Calculated properties

Task: estimate the GGA-PBEsol result for MgZn5STe4Se in Pm.
Answer: average volume per atom 26.2 Å³ per atom

Task: estimate the r2SCAN-L result for a (11-20) slab of RhNb4 in R-3m (9.1 Å film).
Answer: WF 4.31 eV

Q: What does r²SCAN give for Mg3CaC6 in Pm?
A: The bulk modulus B0 is 86 GPa.

Task: estimate the HSE result for Fe substituting for In in SrLa2InN in P2/m (1 in 6).
Answer: substitution energy E_sub 4.41 eV

Q: What does r²SCAN give for VAuNi4 in F-43m?
A: The average volume per atom is 11.9 Å³ per atom.

Task: estimate the r²SCAN result for ZnCdMgO3 in P2/m.
Answer: a 5.439 Å, b-axis lattice constant 3.128 Å and cell length c 7.654 Å

Q: What does MACE-MPA-0 (machine-learned potential) give for AlAgMg2Se4 in I-42m?
A: The bulk modulus B0 is 48 GPa.

Q: What does HSEsol give for a (10-11) slab of BiSc6O12 in R-3 (11.9 Å film) (remark: doubtful: it includes the strain energy of another functional's geometry)?
A: The γ_surf is 1.33 J/m^2.

Task: estimate the r2SCAN+D3(BJ) result for the Sb_S defect in ordered Mg0.5Zn0.5S in P-4m2 (1 in 16).
Answer: total magnetic moment per cell 1 μB and largest on-site spin moment 0.302 μB

Q: What does HSE give for RhSbO4 in P21/c?
A: The calculated largest gap near EF is 2.467 eV and the calculated energy of the lowest unoccupied state relative to the highest occupied state is 2.467 eV.

Task: estimate the r2SCAN+D3(BJ)-ATM result for N substituting for O in Cu2CdO4 in I41/a (1 in 16).
Answer: calculated largest gap near EF 0.649 eV and calculated energy of the lowest unoccupied state relative to the highest occupied state 0.649 eV

Q: What does r²SCAN give for the (101) surface of PrFe2Si2 in I4/mmm (3.6 Å film)?
A: The WF is 4.79 eV.

Q: What does GGA-PBEsol give for a neutral Ir vacancy (site 2 of 2) in Zr2MnIr2NiAl2 in P-4m2 (32-atom cell, from the pure elements)?
A: The E_form is 2.09 eV.

Q: What does HISS give for the (001) surface of Ba2MgO3 in C2/c (6.2 Å film)?
A: The calculated band gap Eg is 4.20 eV.

Q: What does HSE give for a (100) slab of SnAg3 in I4/mmm (8.4 Å film) (remark: doubtful: it includes the strain energy of another functional's geometry)?
A: The γ_surf is 0.76 J/m^2.

Task: estimate the GGA-PBEsol result for the W_Ag defect in chalcopyrite silver aluminum telluride (1 in 8) (remark: doubtful: a missing or small moment may come from starting with too little spin, or none).
Answer: calculated largest gap near EF 0.513 eV and calculated energy of the lowest unoccupied state relative to the highest occupied state 0.000 eV
Experiment gives undoped AgAlTe2 (I-42d) a band gap of 2.35 eV.

Task: estimate the GGA-PBEsol result for a (11-20) slab of AuSr2N in R-3m (7.6 Å film).
Answer: γ_surf 0.71 J/m^2

Q: What does GGA-PBEsol give for a (010) slab of Ag2SiTe3 in P21/c (3.6 Å film)?
A: The mean nearest-neighbor separation is 2.532 Å, the extent of the slab's atomic coordinates along the surface normal is 2.737 Å and the closest atom–atom distance is 2.432 Å.

Task: estimate the r²SCAN result for the Cl_S defect (site 5 of 5) in Zn4Cd4S5Te3 in P3m1 (1 in 15).
Answer: substitution energy E_sub 0.71 eV

Q: What does MACE-MPA-0 (machine-learned potential) give for the Ga_Zn defect (4-fold site) in Zn3LaN3 in P63/mmc (1 in 18)?
A: The substitution energy E_sub is -0.21 eV.

Task: estimate the r²SCAN result for the neutral S_V defect in SnVS4 in P21/c (24-atom cell).
Answer: mean density of states in a window of roughly ±0.4 eV centred on EF 0.306 states/eV per atom, spin polarization P close to the Fermi level 45.04 %, total magnetic moment per cell 3.152 μB and largest on-site spin moment 1.628 μB

Q: What does HSE give for Al3GaP3As in Pm?
A: The calculated largest gap near EF is 2.031 eV and the calculated energy of the lowest unoccupied state relative to the highest occupied state is 2.031 eV.

Q: What does MACE-MPA-0 (machine-learned potential) give for the Ga_Sn defect (next to 5 S and 1 Te) in Sn4S6SeTe in Cm (1 in 8)?
A: The substitution energy E_sub is 0.03 eV.

Task: estimate the r²SCAN result for Al2Ga2Rh3 in R-3m.
Answer: average volume per atom 14.7 Å³ per atom

Q: What does HSE give for a (11-20) slab of potassium dichloroiodate in P63/mmc (5.0 Å film)?
A: The EA is 3.34 eV.

Q: What does LDA give for a (001) slab of Bi4ScMg2Ba2 in C2/m (7.2 Å film) (remark: doubtful: it includes the strain energy of another functional's geometry)?
A: The γ_surf is 0.59 J/m^2.

Q: What does rev-vdW-DF2 give for a (110) slab of AlCo2Mo in P4/mmm (9.5 Å film) (remark: doubtful: it includes the strain energy of another functional's geometry)?
A: The γ_surf is 2.89 J/m^2.

Q: What does r2SCAN+rVV10+SOC give for PtSnHfS6 in P312?
A: The calculated band gap Eg is 1.55 eV.

Task: estimate the r²SCAN result for a neutral Ni vacancy in HfCoNi4 in F-43m (24-atom cell).
Answer: mean density of states in a window of roughly ±0.4 eV centred on EF 0.788 states/eV per atom, spin polarization P close to the Fermi level -42.98 %, total magnetic moment per cell 10.31 μB and largest on-site spin moment 1.812 μB

Q: What does r²SCAN give for MgCa2Te3 in Immm?
A: The formation enthalpy is -1.58 eV atom⁻¹.

Q: What does HSEsol give for a (001) slab of IrBaAs2 in Cmcm (9.0 Å film)?
A: The mean density of states in a window of roughly ±0.2 eV centred on EF is 0.445 states/eV per atom.

Q: What does HSE give for Cr2TiTe6 in C2/m?
A: The largest on-site spin moment is 3.324 μB.